DFT results

Calculations on a neutral Ta-on-Ti antisite (site 1 of 2) in Ti<sub>5</sub>TaSb<sub>2</sub> (P-4m2) (32-atom cell) with HSE06 yield a D(E) averaged from about 0.4 eV below to about 0.4 eV above E<sub>F</sub> of 1.066 states/eV per atom.
Calculations on Ca<sub>2</sub>Ga<sub>2</sub>O<sub>5</sub> (Ima2) with N12 yield an electron effective mass m* of 0.33 m_0.
Measurements on VPt3 (Pm-3m) find a saturation moment per atom of 0.025 μB (4.2 K, high-field magnetization to 150 kOe). With HSE06, we obtain for VPt<sub>3</sub> (Pm-3m) a net magnetization of 0.43 μ_B/atom.
With MACE-MPA-0 (machine-learned potential), we obtain for BaGaAl (P-6m2) a stiffness matrix element C44 of 21.17 GPa, a Poisson's ratio ν<sub>H</sub> in the Hill approximation of 0.235, a longitudinal acoustic velocity (polycrystalline average) of 3.844 km/s, a transverse wave speed c<sub>T</sub> in a polycrystalline solid of 2.263 km/s and a Debye temperature from elastic constants of 241.4 K.